{"compound": "Sn3GeO8", "space_group": "P-4m2", "system": "+1% biaxial strain in the (110) plane", "method": "DFT (PBEsol)", "strain energy [meV atom⁻¹]": 1.510, "average in-plane stress (tensile positive) [GPa]": 1.859}
{"compound": "Ga2AlNP2", "space_group": "I-4m2", "system": "+3% uniaxial strain along [001], other dimensions held", "method": "r2SCAN meta-GGA", "strain energy [meV atom⁻¹]": 7.737, "axial stress under uniaxial loading (tensile positive) [GPa]": 4.794}
{"compound": "SiO2", "space_group": "C2", "system": "+1.5% uniaxial strain along [100]", "lab value": "unstrained SiO2 (P3221): volume = 12.56 Å³/atom (diffraction)", "method": "non-SCC DFTB (tight binding)", "atomic volume [Å³ per atom]": 16.3}
{"compound": "Ca3InO", "space_group": "Pm-3m", "system": "at 6 GPa", "method": "rMS-RPBEl", "density of states within about 0.2 eV of the Fermi energy [states/eV per atom]": 0.667}